First-principles data

PbSn [Pmma], (100) surface, 4.7 Å film | SevenNet-l3i5 (machine-learned potential) | surface energy per unit area 0.15 J/m2
GaRhTh [P-62m], Zr_{Th} defect, 16.7% Zr | DFT-LDA | near-Fermi-level density of states (DOS, window half-width ≈ 0.4 eV) 0.678 states/eV per atom
Hf2O8TiZr [P-42m] | revTPSS | calculated width of the largest electronic gap close to EF 3.551 eV | calculated electronic gap between occupied and empty levels 3.551 eV
Cl2N2TiZr [Pmm2], freestanding sheet, 1 layer | PBE+D3(BJ) | conduction-band effective mass 0.32 m_e
Ge2MoSi2Ta, film with its surfaces parallel to the (100) planes, about 8 Å thick (on the ordered crystal's own axes), with Ti for the outermost Ge | GGA-PBEsol | work function φ 3.47 eV
BN, film with its surfaces parallel to the (110) planes, about 9 Å thick, with Al for the outermost B | HSE06@PBE | calculated lowest direct band-gap energy E_dir 1.391 eV
Fe4Ni, (100) film, about 12 Å thick ({211} on the underlying cubic axes), with Ru for the outermost Fe | PBE+rVV10L | net spin moment 1.61 μB per atom
MoSe4W, Sb_{Se} defect (next to 2 Mo and 1 W) in a sheet, 1 in 24 | r²SCAN | work function φ 5.40 eV
TaNbN2 [Imm2], (100) surface, 4.4 Å film | PET-MAD-S 1.6 (machine-learned potential) | surface energy per unit area 3.34 J/m2
AgAlCo [I4mm], (100) surface, 8.7 Å film | GGA-PBE | work function φ 4.05 eV
Sc2AlN3 [I4/mmm], (110) surface, 4.4 Å film | r2SCANh | calculated lowest direct band-gap energy E_dir 2.235 eV
O3-NaTiO2 [R-3m], Zr substituting for Ti, 1 in 7 | GGA-PBE | near-Fermi-level density of states (DOS, window half-width ≈ 0.4 eV) 0.293 states/eV per atom
Ga4TbY [P6/mmm], Y_{Tb}[0] defect, 24-atom cell | GGA-PBEsol (remark: doubtful) | near-Fermi-level density of states (DOS, window half-width ≈ 0.4 eV) 1.077 states/eV per atom | spin polarization P close to the Fermi level -58.47 %
GeMg2N4Si [P21], Ga_{Si} defect, 1 in 4 | GGA-PBE (remark: doubtful: it includes the strain energy of another functional's geometry) | substitutional energy 4.13 eV
NbSiC2 [P3m1] | GGA-PBEsol | near-Fermi-level density of states (DOS, window half-width ≈ 0.4 eV) 0.362 states/eV per atom
PdSTe [Pca21] | DFT-LDA (remark: doubtful: it includes the strain energy of another functional's geometry) | enthalpy of formation -0.30 eV per atom
zinc-blende GaSb [F-43m] | r²SCAN | calculated band gap 0.39 eV [experiment: band gap 0.81 eV (zincblende, 4 K)]
CdO2Pb [P4mm], freestanding sheet, 1 layer | DFT-LDA (remark: doubtful: it includes the strain energy of another functional's geometry) | enthalpy of formation -0.99 eV per atom
Al4PtZn, film with its surfaces parallel to the (100) planes, about 9 Å thick | RPBE | near-Fermi-level density of states (DOS, window half-width ≈ 0.2 eV) 0.406 states/eV per atom
MgO, (001) surface, 4.2 Å film | DFT-LDA | mean nearest-neighbour (NN) spacing 2.082 Å | geometric slab thickness excluding atomic radii 2.136 Å | shortest interatomic distance 2.082 Å
S7TeV2W2 [P3m1] | DFT-LDA | near-Fermi-level density of states (DOS, window half-width ≈ 0.4 eV) 0.459 states/eV per atom | largest on-site spin moment 0.000 μB | spin polarization P close to the Fermi level -1.98 %
Li3NbS4 [P-43m] | DFT-LDA | calculated width of the largest electronic gap close to EF 2.720 eV | calculated electronic gap between occupied and empty levels 2.720 eV
Au3Bi [Pmmn], (001) surface, 12.3 Å film | PBE+D4 (remark: doubtful) | near-Fermi-level density of states (DOS, window half-width ≈ 0.2 eV) 0.366 states/eV per atom
BiNa2O12SbSr6 [R-3] | PBE+D4 | enthalpy of mixing ΔH_mix from the R-3c end members NaSr3BiO6 and NaSr3SbO6 1.486 meV per atom